DFT results

Q: What does HSE06 hybrid DFT give for LaAu2Si2 in No. 69?
A: The cell volume per atom is 19.5 Å3/atom.
As measured, LaAu2Si2 (I4/mmm) has a volume of 19.15 Å³/atom (diffraction).

Task: estimate the optPBE-vdW result for ZrTi in P-3m1 (4 + 4 superlattice).
Answer: cell volume per atom 20.4 Å3/atom

Task: estimate the HSE06 hybrid DFT result for CaMgSeS in Amm2.
Answer: cell volume per atom 24.0 Å3/atom

Task: estimate the vdW-DF3-opt1 result for AgAuS2 in No. 12.
Answer: cell volume per atom 19.9 Å3/atom

Q: What does DFT-LDA give for α-BeO (biaxially strained by -1% in the (10-10) plane)?
A: The cell volume per atom is 6.6 Å3/atom.
As measured, unstrained BeO (P63mc) has a volume of 6.90 Å³/atom (diffraction).

Q: What does PET-OMAD-S+D3(BJ) (machine-learned potential) give for HP1-SiS2?
A: The cell volume per atom is 20.9 Å3/atom.
In the lab, SiS2 (I-42d) shows a volume of 21.34 Å³/atom (diffraction).

Task: estimate the PET-MAD-S 1.6 (machine-learned potential) result for CuBiW2O8 in P1 (-0.5% biaxial strain in the (001) plane).
Answer: cell volume per atom 13.3 Å3/atom
Measurements on unstrained CuBiW2O8 (P1) find a volume of 13.12 Å³/atom (diffraction).

Task: estimate the PET-OMat-S (machine-learned potential) result for Si-III (biaxially strained by -3% in the (001) plane).
Answer: cell volume per atom 17.7 Å3/atom
Measurements on unstrained Si (Ia-3) find a volume of 18.26 Å³/atom (diffraction).

Task: estimate the DFT (PBEsol) result for geikielite (MgTiO3) in No. 148.
Answer: cell volume per atom 10.2 Å3/atom
In the lab, it shows a volume of 10.25 Å³/atom (diffraction).

Q: What does vdW-DF give for zinc-blende CoN (at 12 gigapascals)?
A: The cell volume per atom is 9.6 Å3/atom.

Q: What does MACE-MPA-0 (machine-learned potential) give for Sr2Mn3As2O2 in I-4m2?
A: The cell volume per atom is 20.1 Å3/atom.

Task: estimate the PET-MAD-S 1.6 (machine-learned potential) result for La2S3 in R-3.
Answer: cell volume per atom 31.5 Å3/atom
When La2S3 (Pnma) is measured, the volume is 25.78 Å³/atom (diffraction).